Computed values

tetragonal RhTaO$_4$ [No. 113]; r2SCAN; volume per atom: 11.2 Å³/atom
monoclinic ZnCoP$_2$S$_6$ [No. 4]; r2SCAN+rVV10; volume per atom: 19.4 Å³/atom
CsBa3Ge4 [Pmmn]; r2SCAN; volume per atom: 34.7 Å³/atom
orthorhombic W$_2$AlB$_4$ [No. 71]; r2SCAN; volume per atom: 9.5 Å³/atom
tetragonal Al$_2$WO$_6$ [No. 136]; HSE06; volume per atom: 9.6 Å³/atom
monoclinic Ti$_4$WO$_{11}$ [No. 11]; r2SCAN+rVV10; volume per atom: 11.5 Å³/atom
hexagonal Pt$_2$B [No. 194]; r2SCAN; volume per atom: 12.8 Å³/atom
monoclinic Sr$_3$PtSn$_2$O$_9$ [No. 14]; r2SCAN; volume per atom: 13.0 Å³/atom
triclinic Sr$_{12}$IrTa$_7$O$_{32}$ [No. 1]; HSE06; volume per atom: 15.3 Å³/atom
orthorhombic KCu$_5$Si$_3$ [No. 63]; PBEsol; volume per atom: 15.3 Å³/atom
orthorhombic TlYZnS$_3$ [No. 63]; r2SCAN+rVV10; volume per atom: 24.1 Å³/atom
GaN [P4/nmm]; r2SCAN+rVV10; volume per atom: 12.0 Å³/atom [measured: GaN (P63mc): volume = 11.52 Å³/atom (diffraction)]
LiBaSrBiSe [P63mc]; r2SCAN; volume per atom: 32.3 Å³/atom
triclinic HgVO$_3$ [No. 2]; r2SCAN+rVV10; volume per atom: 14.0 Å³/atom
monoclinic In$_7$Ga$_{16}$ReN$_{24}$ [No. 6]; HSE06; volume per atom: 12.5 Å³/atom
monazite-type YPO$_4$; r2SCAN+rVV10; volume per atom: 11.2 Å³/atom [measured: YPO4 (I41/amd): volume = 11.94 Å³/atom (diffraction)]
Ca2SiS4 [Pnma]; r2SCAN; volume per atom: 24.7 Å³/atom
monoclinic Al$_3$VO$_6$ [No. 13]; r2SCAN+U; volume per atom: 8.9 Å³/atom
trigonal HfZr$_2$Al$_{12}$C$_{12}$ [No. 164]; r2SCAN; volume per atom: 11.8 Å³/atom
monoclinic Al$_2$V$_4$O$_{13}$ [No. 12]; r2SCAN; volume per atom: 11.3 Å³/atom
orthorhombic PtTe$_2$ [No. 58]; r2SCAN; volume per atom: 26.1 Å³/atom [measured: PtTe2 (P-3m1): volume = 24.43 Å³/atom (diffraction)]
triclinic Mg$_8$V$_{15}$AsO$_{31}$N [No. 1]; r2SCAN+U; volume per atom: 10.7 Å³/atom
tetragonal KBa$_2$O(AsO$_4$) [No. 140]; HSE06; volume per atom: 17.7 Å³/atom
cubic Y$_2$Ni$_2$O$_7$ [No. 227]; r2SCAN+U; volume per atom: 10.7 Å³/atom
gamma-AlO(OH) [No. 36]; r2SCAN+rVV10; volume per atom: 7.9 Å³/atom [measured: volume = 8.16 Å³/atom (diffraction)]
Lu3SeS [P4/nmm]; r2SCAN+D4; volume per atom: 22.8 Å³/atom
Sc3Cu3Sb4 [I-43d]; r2SCAN; volume per atom: 20.0 Å³/atom
KVO3 [Pbcn]; r2SCAN; volume per atom: 17.0 Å³/atom [measured: KVO3 (Pbcm): volume = 15.87 Å³/atom (diffraction)]
triclinic Sc$_2$S$_3$ [No. 2]; r2SCAN; volume per atom: 21.4 Å³/atom
RbK2TmV2O8 [No. 164]; r2SCAN; volume per atom: 16.3 Å³/atom
In7GaS8 [Pm]; r2SCAN+rVV10; volume per atom: 23.4 Å³/atom
monoclinic BaAg$_{16}$In$_{16}$Se$_{16}$S$_{15}$ [No. 3]; HSEsol; volume per atom: 25.8 Å³/atom